DFT results

1. Zr<sub>2</sub>GeSiO<sub>8</sub> (Cmmm): HSE06@PBE calculated band-gap energy 3.20 eV
2. InGaAlN<sub>3</sub> (Imm2), +3.6% biaxial strain in the (001) plane: HSE06@PBE calculated band-gap energy 2.25 eV
3. Sn2HfGeSb4 (Cm): DFT (r2SCAN) (remark: doubtful: so small a gap may close between the k-points) calculated band-gap energy 0.05 eV
4. Tl2Te5 (I4/m), +1.6% biaxial strain in the (110) plane, other dimensions held: r2SCAN+D3(BJ) calculated band-gap energy 0.15 eV
5. tetragonal Sr2SnRuO6 (No. 87): DFT (r2SCAN) calculated band-gap energy 0.31 eV
6. SnSi<sub>5</sub>C<sub>6</sub> (P3m1): DFT (LDA) calculated band-gap energy 0.72 eV
7. Li8GeO6 (R-3): r2SCAN+rVV10 calculated band-gap energy 4.98 eV
8. InGaPAs (P3m1): DFT (PBE) calculated band-gap energy 0.16 eV
9. Li4SrSe2I2 (P4/mmm): HSE06@PBE calculated band-gap energy 3.09 eV
10. SnZrNb<sub>2</sub>S<sub>8</sub> (P3m1): PBE+D3(BJ) calculated band-gap energy 0.00 eV
11. AlGaN2 (P-6m2): PBE+D3(BJ) calculated band-gap energy 1.63 eV
12. LaScS3 (Pnma), -2.25% biaxial strain in the (010) plane: DFT (PBEsol) calculated band-gap energy 1.63 eV
13. ordered Sn<sub>0.25</sub>Si<sub>0.75</sub> (P-4m2), -3% biaxial strain in the (001) plane: PBE0 calculated band-gap energy 1.18 eV
14. ordered In<sub>0.75</sub>Al<sub>0.25</sub>N (Pm), on the lattice of Ga3AlN4: DFT (PBE) calculated band-gap energy 0.98 eV
15. alpha-CaF<sub>2</sub>, +3% uniaxial strain along [001], other dimensions held: HSE06@PBE calculated band-gap energy 9.24 eV [expt.: unstrained CaF2 (Fm-3m): band gap 12.0 eV (298 K)]
16. TiFePd (Imma), on the lattice of ScFePd: DFT (PBE) (remark: doubtful) calculated band-gap energy 0.00 eV
17. Cs<sub>2</sub>RbLaCl<sub>6</sub> (Fm-3m): HSE03 calculated band-gap energy 5.86 eV
18. YScGa<sub>2</sub>O<sub>6</sub> (P-3m1), on the lattice of YScAl2O6: DFT (PBEsol) calculated band-gap energy 3.01 eV
19. SiC (P-6m2): rev-vdW-DF2 calculated band-gap energy 1.60 eV [expt.: SiC (phase not stated): band gap 2.9 eV]
20. cubic CaZrO3 (Pm-3m): HSE06@PBE calculated band-gap energy 5.27 eV
21. ordered In<sub>0.5</sub>Ga<sub>0.5</sub>Se, sheet, +3% biaxial strain in its plane: HSE06@PBE calculated band-gap energy 1.92 eV
22. CsW<sub>2</sub>O<sub>6</sub> (Fd-3m), +3% biaxial strain in the (001) plane, other dimensions held: DFT (PBE) calculated band-gap energy 0.00 eV
23. Sc<sub>2</sub>CH<sub>2</sub> (I-4m2): DFT (r2SCAN) calculated band-gap energy 1.04 eV
24. Ca2TiSnO6 (Pmm2): GW (G₀W₀@PBE) calculated band-gap energy 4.33 eV
25. InGaAlAs3 (Imm2), on the lattice of InGaAlP3: HSE06@PBE calculated band-gap energy 1.80 eV
26. Sc<sub>2</sub>GeHfO<sub>7</sub> (Cm), +1% biaxial strain in the (001) plane: revTPSS calculated band-gap energy 4.50 eV
27. ordered Sc<sub>0.5</sub>In<sub>0.5</sub>N (R-3m): HSE03 calculated band-gap energy 2.90 eV
28. ordered Mg<sub>0.5</sub>Zn<sub>0.5</sub>O (R-3m), -1% uniaxial strain along [0001]: DFT (LDA) calculated band-gap energy 2.30 eV [expt.: Mg0.5Zn0.5O (alloy, P63mc): band gap 4.5 eV (film)]
29. Mg<sub>2</sub>Zn<sub>2</sub>S<sub>3</sub>Se (P3m1): DFT (r2SCAN) calculated band-gap energy 2.65 eV
30. W3MoS5Se3 (Pm), at 8 GPa: PBE0@PBE calculated band-gap energy 1.61 eV
31. Ce<sub>3</sub>HfO<sub>8</sub> (P4/mmm): hybrid DFT (HSE06) calculated band-gap energy 3.55 eV
32. In<sub>2</sub>GaAlP<sub>4</sub> (Fmm2): DFT (PBE) calculated band-gap energy 1.23 eV [expt.: Al0.25Ga0.25In0.5P (alloy, F-43m): band gap 2.25 eV (disordered alloy, at direct-indirect crossover composition)]